Computed values

CaTi2O4-type magnesium chromite
functional: r²SCAN+U
density: 4.87 g cm⁻³
energy above the convex hull of competing phases: 97 meV atom⁻¹
experimental value: MgCr2O4 (spinel, Fd-3m): density 4.414 g/cm³ (calculated from cell)

RbScS₂O₈ [C2/m]
functional: r²SCAN+rVV10
density: 2.96 g cm⁻³
energy above the convex hull of competing phases: -24 meV atom⁻¹
energy of cohesion: 5.09 eV atom⁻¹

Ru₃Ti₅ [Im3̄m]
functional: r2SCAN meta-GGA
highest magnetic moment on any atom: 1.12 μB
magnetization: 0.00 T
absolute spin polarisation at the Fermi level: 0.0 %
E(lowest non-FM order) − E(FM): -44 meV per magnetic atom

BiRbS₂ [C2/c]
functional: G0W0 with spin-orbit coupling
calculated Eg: 2.55 eV
experimental value: BiRbS2 (R-3m): band gap 1.36 eV (300 K, thermal gap)